DFT results

TlTi5S8 [C2/m], -1.2% biaxial strain in the (001) plane by PET-OMAD-S (machine-learned potential) => cell volume per atom 17.6 Å^3/atom
rock-salt MgSe, biaxially strained by -1.2% in the (111) plane by PBE => cell volume per atom 20.5 Å^3/atom
Pt2Bi3As [P21] by PET-OMAD-S (machine-learned potential) => cell volume per atom 23.4 Å^3/atom
Li<sub>3</sub>In [Fm-3m] by PET-OMat-S (machine-learned potential) => cell volume per atom 18.2 Å^3/atom
CdZn3O4 [P3m1] by PBE => cell volume per atom 13.5 Å^3/atom
C [Fd-3m], -1% biaxial strain in the (001) plane by PBEsol => cell volume per atom 5.5 Å^3/atom [observed: unstrained C (Fd-3m): volume = 5.67 Å³/atom (293 K, diffraction)]
Ti<sub>2</sub>NbVN<sub>4</sub> [C2/m], biaxially strained by -0.8% in the (100) plane by MACE-MPA-0 (machine-learned potential) => cell volume per atom 9.6 Å^3/atom
lanarkite-type Pb<sub>2</sub>MoO<sub>5</sub>, -1% [010] uniaxial strain by LDA => cell volume per atom 15.9 Å^3/atom [observed: unstrained Pb2MoO5 (C2/m): volume = 17.19 Å³/atom (293 K, diffraction)]
LaMnSi<sub>2</sub>O<sub>7</sub> [Cmme] by PBE+U => cell volume per atom 11.9 Å^3/atom
CuNbO<sub>3</sub> [Cc] by PBEsol => cell volume per atom 10.8 Å^3/atom [observed: CuNbO3 (C2/m): volume = 13.54 Å³/atom (diffraction)]
TiPtSi<sub>4</sub> [R-3m] by PBEsol => cell volume per atom 15.7 Å^3/atom
Cu3Au-type Cu<sub>3</sub>Pt by EAM (force field) => cell volume per atom 11.8 Å^3/atom
Cu<sub>2</sub>InAlO<sub>4</sub> [Imm2] by PBEsol => cell volume per atom 11.8 Å^3/atom
cubic CoZrF<sub>6</sub> by MACE-MPA-0 (machine-learned potential) => cell volume per atom 17.1 Å^3/atom [observed: volume = 15.93 Å³/atom (diffraction)]
GeSi<sub>5</sub> [P3m1], biaxially strained by +2.25% in the (0001) plane by GFN1-xTB (tight binding) => cell volume per atom 23.1 Å^3/atom
BaBPF<sub>10</sub> [P-62m], biaxially strained by +1.5% in the (0001) plane by PBE => cell volume per atom 15.7 Å^3/atom